Computed values

Crystal  Symmetry  Case  Method  Remark  Result  measured
tetragonal BaCu₂S₂  -  +1% uniaxial strain along [100]  RPBE  -  atomic volume 21 Å³/atom  unstrained BaCu2S2 (Pnma): volume 19.51 Å³/atom (diffraction)
SrHfO₃ (strontium hafnate)  R3m  -  LDA  -  calculated E_gap 3.7 eV  SrHfO3 (cubic perovskite, Pm-3m): band gap 6.1 eV
Al4In4Sb5As3  P3m1  -  PET-OMat-S (machine-learned potential)  without LO-TO splitting  highest Γ-point phonon frequency 335 1/cm  -
B3 aluminum antimonide  -  -2.4% biaxial strain in the (001) plane  PET-MAD-S 1.6+D3(BJ) (machine-learned potential)  -  lowest q = 0 optical phonon frequency ν_opt (minus sign if imaginary) 318.0 1/cm  -
SiGe  P6̄m2  +1.6% biaxial strain in the (10-10) plane  Tersoff (force field)  without LO-TO splitting  highest Γ-point phonon frequency 498 1/cm  Si0.5Ge0.5 (diamond-type random alloy, Fd-3m): highest zone-centre phonon 490 cm⁻¹ (film, 300 K, Raman scattering)
Zn₃TeO₆ (zinc orthotellurate)  R3  on the lattice of Ni3TeO6  LDA  -  calculated minimum vertical band gap 1.500 eV  -
MoP  P-6m2  -2.4% uniaxial strain along [0001]  LDA  without LO-TO splitting  highest Γ-point phonon frequency 426 1/cm  unstrained MoP (P-6m2): highest zone-centre phonon 409 cm⁻¹ (single crystal, Raman at room temperature)
CsRbGe₂Cl₆  P4/mmm  -  PBEsol  -  electron effective mass 0.12 m₀  -
spinel cadmium gallate  -  +1% uniaxial strain along [110]  PBE  -  crystal density 6.273 g/cm³; mean nearest-neighbor separation 2.051 Å; shortest bond length from Ga to its first coordination sphere 2.031 Å; maximum first-shell Ga–neighbour separation r_max 2.048 Å; mean strain normal to the load axis -0.356 %  unstrained CdGa2O4 (spinel, Fd-3m): density 6.62 g/cm³ (X-ray density)
MnAu2  I4/mmm  on the lattice of BeAu2  r2SCAN  -  density of electronic states g(E) within roughly 0.2 eV on either side of the Fermi level 0.375 states/eV per atom; average Fermi velocity 8.490 10⁵ m/s; spin polarization near the Fermi level -32.15 %; maximum spin magnetic moment on a single atom 3.933 Bohr magnetons  unstrained MnAu2 (I4/mmm): ordered moment 3.5 μB (for Mn)
cubic perovskite STO  -  -1% uniaxial strain along [001]  r2SCAN  without LO-TO splitting  highest Γ-point phonon frequency 562 1/cm  unstrained SrTiO3 (cubic perovskite, Pm-3m): highest zone-centre phonon 544 cm⁻¹ (single crystal, 300 K, infrared ellipsometry)
Sn  P4/nmm  +2% uniaxial strain along [001]  PBEsol  -  density of electronic states g(E) within roughly 0.4 eV on either side of the Fermi level 0.515 states/eV per atom; largest normal-mode wavenumber at the simulation cell's Brillouin-zone center 106.5 1/cm; strain energy per atom 12.00 meV atom⁻¹; axial stress under uniaxial loading (tensile positive) -2.460 GPa  -
cubic PbZrO3  Pm-3m  -  CHGNet 0.3.0 (machine-learned potential)  without LO-TO splitting  highest Γ-point phonon frequency 440 1/cm  -
ScGe₂SbS₅  P3m1  -  LDA  doubtful: it includes the strain energy of another functional's geometry  enthalpy of formation -0.8 eV/atom  -
PdTe₂ (palladium ditelluride)  -  2D sheet, -2% biaxial strain in its plane  PBEsol  -  orientationally averaged effective hole mass (harmonic average) 0.326 m₀; strain energy per atom 6.049 meV atom⁻¹; average in-plane stress (tensile positive) -0.752 N/m  -
Sn₂Si₃Ge₅  C2  -1% uniaxial strain along [100]  PET-OMat-S (machine-learned potential)  -  atomic volume 25 Å³/atom  -
Ti₃PtSi₄  Pm  -  PBEsol  -  enthalpy of formation -0.7 eV/atom  -
TiSi (titanium monosilicide)  Cmmm  +1.6% uniaxial strain along [001]  PBEsol  -  maximum first-shell Si–neighbour separation r_max 2.812 Å; mean strain normal to the load axis -0.574 %  -
KAgMnS₂  I4̄m2  -  PBEsol  not the ground state  orientationally averaged effective hole mass (harmonic average) 1.639 m₀; Voigt–Reuss–Hill shear modulus 13.39 GPa; modulus of elasticity (Hill average) 35.52 GPa; second-order elastic constant C11 76.06 GPa; second-order elastic constant C12 21.66 GPa; second-order elastic constant C13 17.23 GPa  -
SnPN₃  Amm2  -  PBE+D3(BJ)  -  lowest q = 0 optical phonon frequency ν_opt (minus sign if imaginary) -82.94 1/cm; mean high-frequency relative permittivity 4.981; polarization-averaged long-wavelength refractive index 2.232  -
Sc₅AlN₆  C2/m  +3% biaxial strain in the (001) plane  PET-OMat-S (machine-learned potential)  -  strain energy per atom 27.20 meV atom⁻¹; average in-plane normal stress (+ tensile, − compressive) 12.56 GPa  -
InGaAsSb  P3m1  +3% shear strain between [0001] and [1-100]  LDA  -  lowest q = 0 optical phonon frequency ν_opt (minus sign if imaginary) 38.87 1/cm  -
SnSi3CGe3  Pmm2  -  PBEsol  -  atomic volume 20 Å³/atom  -
Li3AlAs2Mo2O14  P-1  +1.2% uniaxial strain along [001]  SevenNet-0+D3(BJ) (machine-learned potential)  -  strain energy per atom 0.489 meV atom⁻¹; axial stress under uniaxial loading (tensile positive) 1.169 GPa  -